Task: estimate the BEEF-vdW result for Pt₅Se₆Te₄ [No. 156] (0.5 GPa).
Answer: theoretical band gap 0.00 eV

Q: What does HSE06 give for SrHfPt2 [P4/mmm]?
A: The theoretical band gap is 0.00 eV.

Task: estimate the optB88-vdW result for ScAgGa [No. 187].
Answer: theoretical band gap 0.00 eV

Q: What does HLE16 give for GaAlAs2 [C2/m]?
A: The theoretical band gap is 0.95 eV.

Q: What does QSGW give for tetragonal SiS₂ [No. 122]?
A: The theoretical band gap is 5.04 eV.

Q: What does MS2 give for SrYGa2 [Amm2] (on the lattice of SrCaGa2)?
A: The theoretical band gap is 0.00 eV.

Task: estimate the WC result for In₂AlN₃ [No. 119].
Answer: theoretical band gap 0.58 eV

Q: What does r2SCAN+SOC give for η-AuSn₄ [No. 68] (under biaxial strain of +0.8% in the (010) plane)?
A: The theoretical band gap is 0.00 eV.

Q: What does r2SCAN50 give for KRbLaBiSe₄ [No. 10]?
A: The theoretical band gap is 4.36 eV.

Q: What does r2SCAN+D3(BJ) give for In₂GaTeSe₂ [No. 156] ([112̄0] axis strained uniaxially by -0.8%)?
A: The theoretical band gap is 0.43 eV.

Q: What does HISS+SOC give for TaNi4Al5 [P4/mmm]?
A: The theoretical band gap is 0.00 eV.

Q: What does HSE06 give for SrB₂SiO₆ [No. 148]?
A: The theoretical band gap is 7.55 eV.

Task: estimate the HSE06 result for AgHg₂GaSe₄ [No. 121].
Answer: theoretical band gap 0.56 eV

Q: What does HSE06 give for Sc₂Ru₃Ni [No. 166]?
A: The theoretical band gap is 0.00 eV.

Task: estimate the HISS+SOC result for Hg₄SSe₃ [No. 156] (using the Cd₄SSe₃ cell parameters).
Answer: theoretical band gap 0.18 eV

Q: What does HSEsol give for Ba2As [Fm-3m]?
A: The theoretical band gap is 0.00 eV.

Q: What does GW (G0W0@HSE06) give for K2PbSSe [P21/m]?
A: The theoretical band gap is 2.43 eV.

Task: estimate the HSE12 result for BaSrZn₂In₂ [No. 164].
Answer: theoretical band gap 0.00 eV

Q: What does DSH give for In₂Hf₂O₇ [No. 12] (using the Sc₂Hf₂O₇ cell parameters)?
A: The theoretical band gap is 5.80 eV.

Q: What does revTPSS give for 1T-PdSe₂ ([0001], [11̄00] shear strain component = +1.5%)?
A: The theoretical band gap is 0.00 eV.
Experiment gives unstrained PdSe2 (layered pentagonal, Pbca) a band gap of 0.49 eV (300 K, photoconductor spectral response).

Task: estimate the HISS+SOC result for InGa₂Te₂Se [No. 8] (under biaxial strain of +1.5% in the (001) plane).
Answer: theoretical band gap 1.72 eV

Q: What does r2SCAN give for ZnInAsTe [No. 160] (using the ZnInAsSe cell parameters)?
A: The theoretical band gap is 1.01 eV.

Task: estimate the DD-PBE0 result for ZnC₄H₄Se₄ [No. 5].
Answer: theoretical band gap 3.32 eV

Q: What does r2SCAN+D3(BJ)-ATM give for CuCdAlS₃ [No. 8]?
A: The theoretical band gap is 1.14 eV.

Task: estimate the MS2 result for Zr₂NbC₂N [No. 164].
Answer: theoretical band gap 0.00 eV

Task: estimate the HSE06 result for AgCoP [No. 129].
Answer: theoretical band gap 0.00 eV

Task: estimate the PBE0 result for BaCaH₂N₂ [No. 109].
Answer: theoretical band gap 3.33 eV

Task: estimate the HSE06 result for CaC2-III [C2/m].
Answer: theoretical band gap 3.59 eV

Task: estimate the HSEsol result for Lu₄O [No. 221].
Answer: theoretical band gap 0.00 eV

Q: What does r2SCAN+D3(BJ) give for Na₂Li₂Cl₃Br [No. 123]?
A: The theoretical band gap is 6.18 eV.

Q: What does HSE06 give for L12 TaRh₃?
A: The theoretical band gap is 0.00 eV.

Q: What does r2SCAN give for AgGaTe₂ [No. 5] (remark: doubtful: the gap is so narrow that the bands may be crossed or inverted)?
A: The theoretical band gap is 0.08 eV.
As measured, AgGaTe2 (chalcopyrite, I-42d) has a band gap of 1.32 eV (298 K, direct).